How well do first-principles methods describe C12H10N2 (Pc)?

Volume: experiment: 10.05 Å³/atom (223 K, diffraction) | calculated: r²SCAN+rVV10 9.51 Å³/atom